First-principles data

Ba2TiSnO6 (Amm2) by r2SCAN meta-GGA → computed largest gap near EF 2.834 eV, computed occupied-unoccupied gap 2.834 eV
MgHfSi2O7 (C2), aluminum substitutional on silicon (Al_{Si}), substituted fraction x = 1/6 by HSEsol → computed largest gap near EF 4.679 eV, computed occupied-unoccupied gap 1.706 eV, net magnetic moment of the simulation cell (spin only) 1 Bohr magnetons, largest atomic spin magnetic moment 0.386 Bohr magnetons
Mg2ZnO3 (Immm), neutral oxygen vacancy (V_{O}) (site 2 of 2), +1.5% biaxial strain in the (001) plane (cubic {110}), 30-atom supercell by HSE06 hybrid DFT → computed largest gap near EF 3.547 eV, computed occupied-unoccupied gap 3.547 eV
zinc-blende CdTe (F-43m), Bi substituting for Te, 1 in 16 by PBE0 → computed largest gap near EF 0.889 eV, net magnetic moment of the simulation cell (spin only) 1 Bohr magnetons, largest atomic spin magnetic moment 0.207 Bohr magnetons [observed: undoped CdTe (F-43m): band gap 1.45 eV (bulk)]
Sn4Se5S3 (Cm) by HSE06@PBE → computed largest gap near EF 1.085 eV, computed occupied-unoccupied gap 1.085 eV
Sc2AlN3 (Immm), neutral N vacancy (site 2 of 2), 30-atom cell by DFT (PBE) → computed largest gap near EF 0.550 eV, computed occupied-unoccupied gap 0.000 eV
InGaAl2O6 (Cm), neutral oxygen vacancy (V_{O}) (next to 1 Al and 2 Ga), simulation box of 30 atoms by HSE06@PBE → computed largest gap near EF 3.963 eV, computed occupied-unoccupied gap 3.963 eV
Ge2SiN4 (P2_1/m), neutral interstitial silicon (Si_{i}), simulation box of 28 atoms by HSE06 hybrid DFT (remark: doubtful) → computed largest gap near EF 1.765 eV
hafnium zirconate (P2_1/m), neutral oxygen vacancy (V_{O}) (site 1 of 4), simulation box of 24 atoms by HSE06@PBE → computed largest gap near EF 3.533 eV, computed occupied-unoccupied gap 1.883 eV
SnGeSe4 (I-4), indium substitutional on tin (In_{Sn}), +1.5% (001) epitaxial strain, dopant fraction 1/5 by HSE06 hybrid DFT → computed largest gap near EF 1.972 eV, computed occupied-unoccupied gap 0.213 eV, net magnetic moment of the simulation cell (spin only) 1 Bohr magnetons, largest atomic spin magnetic moment 0.082 Bohr magnetons
WMoSe2Te2 (P3m1) by rev-vdW-DF2 → computed largest gap near EF 0.435 eV, computed occupied-unoccupied gap 0.435 eV
GaInO3 (R32), neutral In-on-Ga antisite, 40-atom cell by DFT (PBEsol) → computed largest gap near EF 1.628 eV, computed occupied-unoccupied gap 1.628 eV [observed: undoped GaInO3 (β-Ga2O3 type, C2/m): band gap 3.3 eV (approximate)]
PbI2 (P63mc) by PBE+D3(BJ) → computed largest gap near EF 2.179 eV, computed occupied-unoccupied gap 2.179 eV [observed: band gap 2.54 eV (4-layer polytype, 1.5 K)]
Ga3AlN4 (P3m1), neutral F interstitial, 32-atom cell by PBE+D3(BJ) → computed largest gap near EF 2.302 eV, computed occupied-unoccupied gap 0.000 eV [observed: Ga3AlN4 (alloy, P63mc): band gap 3.95 eV (film, 106 nm, 300 K, spectroscopic ellipsometry)]
GaAlPSb (Pmm2), neutral gallium on the aluminum site (Ga_{Al}), simulation box of 32 atoms by PBE0@PBE → computed largest gap near EF 1.433 eV, computed occupied-unoccupied gap 1.433 eV
Ge3Si3N8 (P-6), carbon substitutional on nitrogen (C_{N}) (next to 3 Ge), substituted fraction x = 1/16 by HSE06 hybrid DFT (remark: doubtful) → computed largest gap near EF 1.865 eV
3C-carborundum, neutral silicon vacancy (V_{Si}), simulation box of 32 atoms by DFT (PBE) (remark: doubtful) → computed largest gap near EF 0.433 eV [observed: undoped SiC (3C, F-43m): band gap 2.2 eV (bulk)]
Zn2SSe (P-4m2), neutral sulfur on the selenium site (S_{Se}), simulation box of 32 atoms by HSE06@PBE → computed largest gap near EF 2.687 eV, computed occupied-unoccupied gap 2.687 eV
Li4PbSe2I2 (P4/mmm), tellurium substitutional on iodine (Te_{I}) (8-fold site), substituted fraction x = 1/8 by DFT-LDA → computed largest gap near EF 0.623 eV, computed occupied-unoccupied gap 0.000 eV
scandium orthoaluminate (R3c), lead substitutional on aluminum (Pb_{Al}), with 25% lead by DFT (PBE) → computed largest gap near EF 2.518 eV, computed occupied-unoccupied gap 0.118 eV
WMo3SSe7 (P3m1), neutral copper at an interstitial site (Cu_{i}), simulation box of 36 atoms by DFT (PBE) → computed largest gap near EF 0.424 eV, computed occupied-unoccupied gap 0.000 eV
ScInAl2O6 (R3) by DFT (PBEsol) → computed largest gap near EF 3.524 eV, computed occupied-unoccupied gap 3.524 eV
Cd2ZnS3 (P3m1) by DFT (PBEsol) → computed largest gap near EF 1.016 eV, computed occupied-unoccupied gap 1.016 eV
BaHfO2S (P4mm), iron substitutional on hafnium (Fe_{Hf}), substituted fraction x = 1/8 by HSEsol (remark: doubtful) → computed largest gap near EF 1.373 eV
SnSi3O8 (C2), neutral oxygen vacancy (V_{O}) (site 3 of 4), simulation box of 24 atoms by PBE0@PBE → computed largest gap near EF 5.244 eV, computed occupied-unoccupied gap 5.244 eV
ilmenite-type lithium metaarsenate, neutral arsenic vacancy (V_{As}), simulation box of 40 atoms by PBEsol+D3(BJ) → computed largest gap near EF 2.871 eV, computed occupied-unoccupied gap 0.132 eV
NaLiN2O6 (R-3) by r2SCAN meta-GGA → computed largest gap near EF 3.502 eV, computed occupied-unoccupied gap 3.502 eV
H4NF Ih, oxygen substitutional on fluorine (O_{F}), with 25% oxygen by HSE06+D3(BJ) → computed largest gap near EF 4.664 eV, computed occupied-unoccupied gap 0.600 eV, net magnetic moment of the simulation cell (spin only) 1 Bohr magnetons, largest atomic spin magnetic moment 0.686 Bohr magnetons
In2GaAlN4 (I-4), Ge substituting for Ga, 1 in 4 by DFT (PBEsol) → computed largest gap near EF 0.875 eV, computed occupied-unoccupied gap 0.000 eV
Sn3SiS8, bismuth substitutional on tin (Bi_{Sn}) (site 2 of 2) in a sheet, substituted fraction x = 1/6 by DFT (PBE) → computed largest gap near EF 0.886 eV, computed occupied-unoccupied gap 0.000 eV
titanium(IV) oxide (Imma), ε_biaxial = +3%, strain plane (100) by LDA+U → computed largest gap near EF 2.649 eV, computed occupied-unoccupied gap 2.649 eV [observed: unstrained TiO2 (phase not stated): band gap 3.2 eV (pure)]
Pb5CdS5Te (P1) by HSE06@PBE → computed largest gap near EF 1.388 eV, computed occupied-unoccupied gap 1.388 eV